Computed values

compound & symmetry & functional & result & observed \\
\hline
orthorhombic bismuth zinc oxyborate (Bi₂ZnB₂O₇) & Pba2 & r2SCAN0 & εs 19.2 & static permittivity 18.3 (orthorhombic, single crystal, 298 K, component eps33, constant stress) \\
α-cadmium sulfate & Pmn2₁ & r2SCAN+D4 & cell volume per atom 12.1 Å3/atom & volume 12.12 Å³/atom (diffraction) \\
pyrite-type ruthenium dioxide & - & HSE06+D3 & ΔEf -0.94 eV per atom & RuO2 (tetragonal, P42/mnm): formation enthalpy -305 kJ/mol, or -1.054 eV/atom (298 K) \\
monoclinic KInS₂ & C2/c & SCAN & ΔEf -1.15 eV per atom & - \\